Computed values

Crystal & Symmetry & Case & Functional & Remark & Result & experiment \\
\hline
SrPbP & P4/nmm & - & HSE12s & - & frequency of the lowest Γ-point optical mode (negative values denote imaginary frequencies) 42.83 cm⁻¹ & - \\
Cr3Si & Fm-3m & -0.8% uniaxial strain along [001] & SevenNet-0 (machine-learned potential) & without LO-TO splitting & highest phonon wavenumber at q = 0 (without LO–TO splitting) 320 cm⁻¹ & - \\
SnCd$_2$Rb$_2$Te$_4$ & C2/m & - & HSE06 & - & calculated direct band gap 1.762 eV & - \\
PbPt$_2$Ti$_2$Si & P$\bar{4}$m2 & - & PBEsol & - & directionally averaged hole effective mass (harmonic mean) 0.651 mₑ; Voigt–Reuss–Hill shear modulus 59.71 GPa; Young's modulus (Voigt–Reuss–Hill average) 159.0 GPa; elastic constant C$_{11}$ 246.8 GPa; elastic constant C$_{12}$ 98.77 GPa & - \\
CsCl2 & I4/mmm & - & PBEsol & - & total (electronic + ionic) dielectric constant 9.2 & - \\
NiPdO$_2$ & R$\bar{3}$m & - & PBEsol & - & mean atomic volume 10.4 Å³/atom & - \\
Mg$_3$Ni$_2$Rh & P4/mmm & - & MACE-MPA-0 (machine-learned potential) & - & compression modulus 91 GPa & - \\
IrLa$_6$O$_{12}$ & R$\bar{3}$ & +0.8% uniaxial deformation along [0001] & r²SCAN & - & mean atomic volume 16.1 Å³/atom & - \\
ordered Ge$_{0.375}$Si$_{0.625}$ & R3m & -1.6% uniaxial deformation along [0001] & PET-OMAD-S (machine-learned potential) & - & mean atomic volume 20.7 Å³/atom & - \\
Fr2CuF5 & P4/mmm & - & r²SCAN & - & largest single-site spin moment (m$_{max}$) 1.161 μ_B & - \\
ordered In$_{0.5}$Al$_{0.5}$P$_{0.5}$As$_{0.5}$ & R3m & under biaxial strain of +0.5% in the (0001) plane & GFN1-xTB (tight binding) & - & mean atomic volume 23.8 Å³/atom & - \\
Hg2Cd2S3Te & R3m & - & r²SCAN & - & mean atomic volume 27.9 Å³/atom & - \\
ordered CdS$_{0.75}$Se$_{0.25}$ & P3m1 & - & r2SCAN0+SOC & - & calculated E$_g$ 2.54 eV & - \\
SnNi$_3$N & Pm$\bar{3}$m & under biaxial strain of +3% in the (111) plane & MACE-MPA-0 (machine-learned potential) & without LO-TO splitting & highest phonon wavenumber at q = 0 (without LO–TO splitting) 386 cm⁻¹ & - \\
Ca$_3$As$_2$P & P$\bar{6}$2m & -0.75% uniaxial deformation along [0001] & r2SCAN+D3(BJ) & - & calculated E$_g$ 0.18 eV & - \\
Al4As2PSb & I-4 & - & SCAN & - & calculated E$_g$ 1.36 eV & - \\
LiSiNO & Pmmn & on the lattice of LiTiNO & G0W0+BSE & - & binding energy E$_b$ of the lowest-energy direct exciton 0.544 eV; BSE refractive index at 589 nm 2.079 & - \\
CoIrTiGe & I$\bar{4}$m2 & - & PET-OMat-S (machine-learned potential) & - & elastic constant C$_{44}$ 76.40 GPa; Poisson's ratio (Voigt–Reuss–Hill average) 0.356 & - \\
MoNbTi$_2$N$_4$ & P$\bar{6}$m2 & - & PBEsol & without LO-TO splitting & highest phonon wavenumber at q = 0 (without LO–TO splitting) 611 cm⁻¹ & - \\
InFe$_2$Nb & Fm$\bar{3}$m & under biaxial strain of -1% in the (110) plane & PBEsol & - & electronic DOS in a window of about ±0.2 eV centered on the Fermi energy 0.313 states/eV per atom; average Fermi velocity 1.703 10⁵ m/s; energy difference ΔE with respect to the unstrained lattice 3.452 meV atom⁻¹; direction-averaged in-plane stress σ$_{ip}$ (positive for tension) -4.074 GPa & - \\
AgCsAsCl$_6$ & C2 & uniaxial ε_[001] = +1%, ε$_⊥$ = 0 & r²SCAN & doubtful: the average over energy may be far from the value at the Fermi level itself, and can even change the other way & electronic DOS in a window of about ±0.2 eV centered on the Fermi energy 0.582 states/eV per atom & - \\
InAl2NAs2 & Imm2 & - & PBEsol & - & Debye temperature from elastic wave velocities 371.9 K & - \\
NiS$_2$ & P$\bar{3}$m1 & - & r2SCAN+D3(BJ) & without LO-TO splitting & highest phonon wavenumber at q = 0 (without LO–TO splitting) 365 cm⁻¹ & NiS2 (Pa-3): highest zone-centre phonon 490 cm⁻¹ (Raman) \\
pyrite-type CoPS & - & - & LDA+U & - & average ε$_∞$ 17.76; orientationally averaged refractive index in the long-wavelength limit 4.214; birefringence (n$_e$ − n$_o$) 0.000 & - \\
Cs2FeF5 & P4/mmm & - & MACE-MPA-0+D3(BJ) (machine-learned potential) & - & Debye temperature from elastic wave velocities 225.4 K & - \\
Ir$_2$RhNb & P4/mmm & - & HSE06 & - & elastic constant C$_{13}$ 228.9 GPa; elastic constant C$_{33}$ 547.4 GPa; elastic constant C$_{44}$ 259.6 GPa; Poisson's ratio (Voigt–Reuss–Hill average) 0.233; aggregate compressional wave velocity V$_P$ 6.115 km s⁻¹; transverse sound velocity v$_t$ of the polycrystalline aggregate 3.606 km s⁻¹ & - \\
Ca$_5$B$_3$O$_9$F & Cm & +0.75% uniaxial deformation along [010] & r²SCAN & - & frequency of the lowest Γ-point optical mode (negative values denote imaginary frequencies) 37.71 cm⁻¹; average ε$_∞$ 2.784; orientationally averaged refractive index in the long-wavelength limit 1.669 & - \\
CoCaKH$_6$ & F$\bar{4}$3m & - & GW (G0W0@HSE06) & - & calculated direct band gap 4.503 eV & - \\
rock-salt TiC & - & - & r²SCAN & - & Poisson's ratio (Voigt–Reuss–Hill average) 0.204; aggregate compressional wave velocity V$_P$ 10.31 km s⁻¹; transverse sound velocity v$_t$ of the polycrystalline aggregate 6.283 km s⁻¹; Debye temperature from elastic wave velocities 953.6 K & Poisson's ratio 0.17 (sound velocity), longitudinal speed of sound 10.12 km/s (ceramic, ultrasonic pulse-echo), transverse speed of sound 6.1 km/s (ceramic, 96% dense, pulse-echo ultrasonic), Debye temperature 935 K (single crystal, 295 K, from elastic constants, ultrasonic coherent pulse/cw velocities along [110]) \\
ordered Sn$_{0.125}$Ge$_{0.25}$Si$_{0.625}$ & Pmm2 & under biaxial strain of -2.4% in the (100) plane & LDA & - & energy difference ΔE with respect to the unstrained lattice 13.46 meV atom⁻¹; direction-averaged in-plane stress σ$_{ip}$ (positive for tension) -4.037 GPa & - \\
MnVRb$_2$F$_6$ & Fm$\bar{3}$m & - & M06 & - & calculated E$_g$ 4.13 eV & - \\
InMgCa & P4/nmm & under an applied pressure of 2 GPa & HSE06 & - & mean atomic volume 26.9 Å³/atom & - \\